| compound | space group | case | observed | method | remark | computed direct band gap [eV] |
|---|---|---|---|---|---|---|
| Cs3Bi2I6Cl3 | P-3m1 | - | optical gap 2.07 eV | HSEsol | - | 2.64 |
| zinc arsenide | P42/nmc | on the r2SCAN structure | Zn3As2 (I41/acd): band gap 1.0 eV | B3LYP | - | 0.82 |
| farringtonite trimagnesium phosphate | P21/c | - | - | r2SCANh | - | 6.92 |
| omeiite (OsAs2) | Pnnm | on the r2SCAN structure | - | evGW0 | - | 1.27 |
| Pb4B2O10S | P21/c | on the r2SCAN structure | band gap 4.03 eV (monoclinic) | r2SCANh | - | 4.32 |
| KAsSe2 | Cc | on the r2SCAN+rVV10 structure | - | hybrid DFT (HSE06) | - | 2.39 |
| chernovite-(Y) (yttrium arsenate) | - | on the r2SCAN structure | - | mBJ | - | 6.23 |
| matlockite-type bismuth oxide bromide | - | on the r2SCAN+rVV10 structure | smallest direct gap 3.0 eV (293 K, optical absorption) | an optimally tuned hybrid with spin-orbit coupling | - | 3.49 |
| Sn2P2S6 | Pc | on the r2SCAN structure | - | r2SCAN0 | it relaxed far from the starting structure | 3.76 |
| CuSiO3·H2O | R-3 | - | band gap 3.8 eV (rhombohedral dioptase, hexahydrate, powder, 300 K, UV-VIS reflectance) | MS2 | - | 2.12 |
| thortveitite-type manganese(II) pyrophosphate | C2/m | - | - | RPBE | - | 2.80 |
| rutile stannic oxide | - | on the r2SCAN structure | band gap 3.6 eV (tetragonal) | G0W0 from PBE | - | 2.94 |